DFT results

1. CuTe₂Cl, sheet, both in-plane lattice constants changed by +1.2%: DFT-PBEsol theoretical band gap 0.96 eV
2. CdZnSe₂ [P3m1, #156]: PBEsol0 theoretical band gap 2.05 eV [observed: CdZnSe2 (alloy, F-43m): band gap 2.1 eV (experimental value quoted from Adachi's 2009 compilation)]
3. Mn₄SeTe₃ [Pmm2, #25]: vdW-DF-cx theoretical band gap 0.41 eV
4. Ga₅AlAs₆ [Cm, #8], uniaxial ε_[001] = +1.6%, ε_⊥ = 0: DFT-PBEsol theoretical band gap 0.40 eV